Crystal, Symmetry, Case, Theory, Remark, Result, expt.
Ca3NCl3, #11, -, hybrid DFT (HSE06), -, calculated Eg 3.76 eV, -
Ag2CdGeS4, #31, -, DFT (r2SCAN), -, density 4.78 g/cm3; formation energy ΔEcp relative to the most competing phases -10 meV atom⁻¹; crystal binding energy relative to isolated atoms 3.26 eV per atom, "density 4.8334 g/cm³ (orthorhombic, Pmn2_1, X-ray density)"
monoclinic cerium tantalate, -, -, DFT (r2SCAN), -, density 7.93 g/cm3; formation energy ΔEcp relative to the most competing phases -46 meV atom⁻¹; crystal binding energy relative to isolated atoms 7.37 eV per atom, -
HfGaGe, Cmcm, (010) surface, DFT (r2SCAN), -, E_surf 1.18 J/m², -
ordered BeSiAs0.5P1.5, #5, substitutional Cr on the Si site (Cr_Si), "the study of a defect (r2SCAN, against HSE06's band edges)", -, "energy of formation of the defect with the Fermi energy at the gap centre, in the growth limit that favours it 1.40 eV; mid-gap defect formation energy minimised over sites and allowed chemical potentials 1.40 eV", -
La5Ga, C2/m, (101) surface, DFT (r2SCAN), -, E_vac − EF 2.99 eV, -
Sr2Nb8O11, #139, -, DFT (r2SCAN), -, formation enthalpy -2.51 eV per atom, -
CaAgIn4, #63, (100) surface, DFT (r2SCAN), -, E_vac − EF 4.02 eV, -
ordered Mg0.9375Zn0.0625S, #229, -, r2SCANh, -, calculated Eg 3.28 eV, -
Sr3B2N4, #221, -, HSE06 with spin-orbit coupling, -, calculated Eg 3.06 eV, -
K2Mo3O10, C2/c, (100) surface, DFT (r2SCAN), -, E_surf 0.21 J/m², -
alpha-quartz beryllium fluoride, -, -, r2SCAN+rVV10, -, cell volume per atom 10.5 A^3/atom, "volume 11.21 Å³/atom (100 K, diffraction)"
KGaTe2, #122, -, HSE06+D3, -, cell volume per atom 33.3 A^3/atom, -
CBTS (BaCu2SnS4), #152, -, a search for surface states (r2SCAN+rVV10), may differ on a face or cut of like energy, calculated extent of unoccupied surface states into the band gap 0.00 eV; calculated intrusion of filled surface bands into the bulk gap 0.00 eV; calculated combined extension of occupied and unoccupied surface states into the gap 0.00 eV, -
Sr2RhCu2, #71, -, DFT (r2SCAN), -, cell volume per atom 22.1 A^3/atom, -
ordered Rb0.5K0.5Ag, #63, -, r2SCAN+rVV10, -, magnetic moment 0.00 μB/atom, -